DFT results

## tetragonal Cr2CuO4 (I4_1/amd)
r2SCAN+U, at 300 K with vibrations results
r2SCAN+U volume at 300 K including vibrational effects: 10.34 Å^3/atom
measured: volume 10.13 Å³/atom (295 K, diffraction)